cubic Mn₂CoCd in F-43m
functional: hybrid DFT (HSE06)
remark: not the ground state
magnetic moment per atom: 2.57 Bohr magnetons per atom

tetragonal Ru₂CuAl₄ in I4/mmm
functional: DFT (r2SCAN)
atomic volume: 14.1 Å³ per atom

Sr3HfSnO7 in I4mm, on the lattice of Ca3HfSnO7
functional: DFT (r2SCAN)
calculated E_gap: 4.37 eV

monoclinic MgGa₂Te₄ in C2
functional: hybrid DFT (HSE06)
onset energy of strong light absorption (abs. coeff. 10/μm): 2.665 eV
reflectivity at 589 nm: 26.84 %
refractive index n (λ = 589 nm): 3.150
589 nm extinction coefficient: 0.000
refractive index n (λ = 193 nm): 1.689
193 nm extinction coefficient: 2.376

monoclinic Cu₂ZnSi₂ in C2/m, -1% biaxial strain in the (001) plane
functional: r2SCAN-L
calculated E_gap: 0.00 eV

monoclinic Mg₂V₃O₈ in C2/m, +3% biaxial strain in the (001) plane, other dimensions held
functional: hybrid DFT (HSE06)
mean nearest-neighbour distance: 1.878 Å
smallest first-neighbour distance of vanadium: 1.810 Å
first-shell V bond distance (max.): 2.210 Å

cubic ScIrCoGe in F-43m, on the lattice of ScIrCoSn
functional: WC
density of states N(E) averaged over approximately E_F ± 0.2 eV: 0.376 states/eV per atom
avg. Fermi velocity v_F: 4.317 10⁵ m/s
spin polarisation in the vicinity of the Fermi level: 80.59 %
largest local spin magnetic moment μ_spin: 1.122 Bohr magnetons

tetragonal Lu₅FeAg₄ in P4/mmm
functional: DFT (PBEsol)
density of states N(E) averaged over approximately E_F ± 0.2 eV: 0.828 states/eV per atom
spin polarisation in the vicinity of the Fermi level: -23.04 %
largest local spin magnetic moment μ_spin: 1.326 Bohr magnetons

orthorhombic Ca₂Co₂CuO₅ in Amm2, +1% biaxial strain in the (001) plane
functional: DFT (r2SCAN)
magnetic moment per atom: 0.48 Bohr magnetons per atom

cubic TiMnIrSn in F-43m
functional: DFT (PBEsol)
remark: without LO-TO splitting
highest optical phonon frequency at Γ: 238 cm-1

tetragonal MoFe₂AuN in P4/mmm
functional: PET-OMat-S (machine-learned potential)
minimum optical phonon frequency ω_min at the Γ point (imaginary modes negative): 93.69 cm-1

orthorhombic Fe₂Ni₂OsIr₇ in Cmm2
functional: PET-OMat-S (machine-learned potential)
modulus of rigidity (Hill average): 138.8 GPa
Young's modulus (Voigt–Reuss–Hill average): 353.8 GPa
VRH Poisson's ratio: 0.274
longitudinal wave speed c_L in a polycrystal: 4.976 km s⁻¹
transverse sound velocity v_t of the polycrystalline aggregate: 2.775 km s⁻¹
θ_D from elastic constants: 385.9 K

FePb2C6P6 in P-3
functional: hybrid DFT (HSE06)
calculated minimum direct band gap: 1.871 eV

trigonal ordered PtS₁.₆Se₀.₄ in P-3m1, +2% uniaxial strain along [1-100]
functional: HSE06+D3
calculated minimum direct band gap: 1.430 eV
E(ε) − E(0): 3.920 meV atom⁻¹
longitudinal stress in uniaxial tension (+) or compression (−): 3.387 GPa

rhombohedral LiLa₂FeO₆ in R-3, -0.75% uniaxial strain along [0001]
functional: DFT (r2SCAN)
remark: not the ground state
hole effective mass (harmonic mean over directions): 1.402 m_e
largest local spin magnetic moment μ_spin: 2.458 Bohr magnetons
E(ε) − E(0): 0.451 meV atom⁻¹
longitudinal stress in uniaxial tension (+) or compression (−): -1.711 GPa

SrTa2O6 in P-31m
functional: MS0
atomic volume: 14.5 Å³ per atom
measured: SrTa2O6 (Pnma): volume = 13.12 Å³/atom (diffraction)

monoclinic Ba₂Mn₂Rh₂As₃P in C2
functional: optPBE-vdW
calculated E_gap: 0.00 eV

NiCu5 in P2/m
functional: SevenNet-l3i5 (machine-learned potential)
formation energy from the elements: 0.01 eV per atom

hexagonal Nb₆CuAsP in P-6, -1.2% biaxial strain in the (0001) plane
functional: DFT (r2SCAN)
atomic volume: 16.3 Å³ per atom

trigonal ordered Zr₀.₇₅Ti₀.₂₅Sb in P3m1
functional: DFT-LDA
calculated E_gap: 0.00 eV

orthorhombic CsPbBr₃ in Pnma, -2.4% uniaxial strain along [010]
functional: DFT (PBEsol)
atomic volume: 36.5 Å³ per atom
measured: unstrained CsPbBr3 (Pnma): volume = 39.66 Å³/atom (293 K, diffraction)

triclinic SnHgZn₂Te₂Se₂ in P1
functional: DFT (PBEsol)
formation energy from the elements: -0.31 eV per atom

monoclinic TlFeSe₂ in C2/m
functional: DFT (r2SCAN)
remark: not the ground state; doubtful
smallest first-neighbour distance of thallium: 3.132 Å
first-shell Tl bond distance (max.): 3.438 Å

rhombohedral Hf₂MnNi₃ in R-3m
functional: DFT (r2SCAN)
atomic volume: 14.0 Å³ per atom